Calculated properties

Q: What does r2SCAN give for Cs2UI6 in P-3m1?
A: The ΔH_f is -1.64 eV atom⁻¹.

Q: What does HSE06 give for Sc2MnCdC in P4/mmm (remark: doubtful: it includes the strain energy of another functional's geometry)?
A: The ΔH_f is -0.42 eV atom⁻¹.

Task: estimate the LDA result for Ge4Sb2Te7 in R-3m (remark: doubtful: it includes the strain energy of another functional's geometry).
Answer: ΔH_f -0.11 eV atom⁻¹
Measurements on Ge4Sb2Te7 (R-3m) find a formation enthalpy of -134.9 kJ/mol, or -0.10755 eV/atom (layered tetradymite-like, 298 K, silver-saturated, extrapolated from 455-505 K, EMF of galvanic cells).

Task: estimate the LDA result for TaSn2PtSe8 in P3m1 (remark: doubtful: it includes the strain energy of another functional's geometry).
Answer: ΔH_f -0.40 eV atom⁻¹

Q: What does PET-MAD-S 1.6 (machine-learned potential) give for K2PbSnGeS4 in Cm?
A: The ΔH_f is -0.83 eV atom⁻¹.

Task: estimate the PET-OMat-S (machine-learned potential) result for SrMg2Ag2 in I4/mmm.
Answer: ΔH_f -0.26 eV atom⁻¹

Q: What does LDA give for Ta2NbMo3 in R-3m?
A: The ΔH_f is 0.06 eV atom⁻¹.

Task: estimate the LDA result for Pt2CuAl in P2/m (remark: doubtful: it includes the strain energy of another functional's geometry).
Answer: ΔH_f -0.50 eV atom⁻¹

Q: What does HSE06+D3(BJ) give for TiV2SnS8 in P2/m?
A: The ΔH_f is -1.04 eV atom⁻¹.

Q: What does PET-OMat-S (machine-learned potential) give for UCu2Si2 in I4/mmm?
A: The ΔH_f is -0.32 eV atom⁻¹.

Task: estimate the LDA result for La2AsBi in P4/mmm.
Answer: ΔH_f -1.24 eV atom⁻¹

Task: estimate the LDA result for cadmium orthogermanate in Pbam (remark: doubtful: it includes the strain energy of another functional's geometry).
Answer: ΔH_f -1.65 eV atom⁻¹

Task: estimate the optB88-vdW result for Ag3Sn in Imm2.
Answer: ΔH_f 0.05 eV atom⁻¹
Experiment gives Ag3Sn (Pmmn) a formation enthalpy of -16.8 kJ/mol (298 K).

Q: What does HSE06 give for Sc3Zn2In in P4/mmm (remark: doubtful: it includes the strain energy of another functional's geometry)?
A: The ΔH_f is -0.44 eV atom⁻¹.

Task: estimate the LDA result for Y2CoPd3 in R-3m (remark: doubtful: it includes the strain energy of another functional's geometry).
Answer: ΔH_f -0.62 eV atom⁻¹

Task: estimate the PET-OMat-S (machine-learned potential) result for MgTaPtAu in P4mm.
Answer: ΔH_f -0.51 eV atom⁻¹

Task: estimate the r²SCAN+D3(BJ) result for MgSiB4 in P6/mmm (remark: doubtful: it includes the strain energy of another functional's geometry).
Answer: ΔH_f 0.17 eV atom⁻¹

Q: What does MS0 give for indium(II) selenide in I4/mmm?
A: The ΔH_f is -0.44 eV atom⁻¹.
As measured, InSe (R3m) has a formation enthalpy of -118 kJ/mol (powder, 298 K, standard enthalpy from Barin's thermochemical tables).

Q: What does PBEsol give for CaNi4Ga3 in R-3m?
A: The ΔH_f is -0.37 eV atom⁻¹.

Q: What does HSE06 give for Lu2NiZnO6 in C2/m (remark: doubtful: it includes the strain energy of another functional's geometry)?
A: The ΔH_f is -2.29 eV atom⁻¹.

Q: What does LDA give for Zr4As3O in Cmmm (remark: doubtful: it includes the strain energy of another functional's geometry)?
A: The ΔH_f is -1.45 eV atom⁻¹.

Q: What does PBEsol give for Y2TaCo2 in Immm?
A: The ΔH_f is -0.18 eV atom⁻¹.

Q: What does LDA give for Pd3Sn in Fm-3m?
A: The ΔH_f is -0.47 eV atom⁻¹.

Q: What does LDA give for MnPd3Au4 in Immm (remark: doubtful: it includes the strain energy of another functional's geometry)?
A: The ΔH_f is -0.06 eV atom⁻¹.

Task: estimate the LDA result for Nb4CrOsB4 in P4/m.
Answer: ΔH_f -0.65 eV atom⁻¹

Q: What does MACE-MPA-0 (machine-learned potential) give for Co5Al4Ge in P4/mmm?
A: The ΔH_f is -0.50 eV atom⁻¹.

Q: What does PET-OMat-S (machine-learned potential) give for Ir2CoNiSi2 in P3m1?
A: The ΔH_f is -0.40 eV atom⁻¹.

Q: What does HSE06 give for BeHgZn2Te2Se2 in P1?
A: The ΔH_f is -0.59 eV atom⁻¹.

Q: What does LDA give for PtAl4Pb in P4/mmm?
A: The ΔH_f is -0.31 eV atom⁻¹.

Task: estimate the PBEsol result for NaCdAsO4 in I-4.
Answer: ΔH_f -1.41 eV atom⁻¹

Q: What does r²SCAN+rVV10 give for NiAgSn8 in C222 (remark: doubtful: it includes the strain energy of another functional's geometry)?
A: The ΔH_f is 0.02 eV atom⁻¹.

Q: What does r2SCAN give for Ti2Ni7 in C2/m?
A: The ΔH_f is -0.31 eV atom⁻¹.